First-principles data

According to DFT (r2SCAN), Sr3Ca4Mg (P4/mmm) has an atomic volume of 45.0 A^3/atom. At the DFT (r2SCAN) level, cubic RbBH4 (F-43m, cubic) shows an energy spacing of the two uppermost valence bands of 0.00 eV. According to DFT (r2SCAN), V4Mn5Ru (P4/mmm, tetragonal) has an absorption cross section per unit volume of a small sphere in water from 400 to 700 nm of 8.8 μm²/μm³ and an absorption cross section per unit volume of a small sphere in water from 700 to 1350 nm of 5.2 μm²/μm³. According to DFT (r2SCAN), TiMoB (Cmcm, orthorhombic) has a shortest B–B distance of 1.81 Å, a minimum Ti–B interatomic distance of 2.36 Å and a minimum Mo–B interatomic distance of 2.50 Å. According to DFT (r2SCAN), WN (Pnma, orthorhombic) has an atomic volume of 10.2 A^3/atom. As measured, WN (P-6m2) has a volume of 10.23 Å³/atom (diffraction). At the r²SCAN+rVV10 level, NiIn2Se4 (P1, triclinic) shows a stiffness coefficient c24 of -1.1 GPa, a stiffness coefficient c25 of -1.9 GPa, a stiffness coefficient c26 of -1.8 GPa, a stiffness coefficient c34 of -0.9 GPa, a stiffness coefficient c35 of 1.0 GPa and a stiffness coefficient c36 of 0.4 GPa. At the r²SCAN+rVV10 level, Na2PoO2(OH)4 (C2/c) shows a hole DOS effective mass of 18 m_0, a VB effective density of states at 300 K of 1.9e+21 cm^-3 and an energy spacing of the two uppermost valence bands of 0.00 eV. At the r²SCAN shifted to the HSE06 gap level, CaMg2Se3 (Immm, orthorhombic) shows a refractive index extrapolated to infinite wavelength of 2.39, a high-frequency dielectric constant of 5.70, an optical constant n at 589 nm of 2.51, a zero-frequency electronic birefringence Δn(0) of 0.009, a Δn at 589 nm of 0.014 and a constringence of 15.